Compound & Symmetry & Theory & Volume [Å³ per atom] & measured \\
\hline
Ba2Pu2O7 & Imma, no. 74 & r²SCAN+U & 17.0 & - \\
Pd5In3 & Cmmm, no. 65 & r2SCAN & 16.7 & Pd5In3 (Pbam): volume 16.35 Å³/atom (diffraction) \\
Y5SbSe4 & Immm, no. 71 & r²SCAN+rVV10 & 24.8 & - \\
SrMgAl & Pnma & r2SCAN & 28.9 & - \\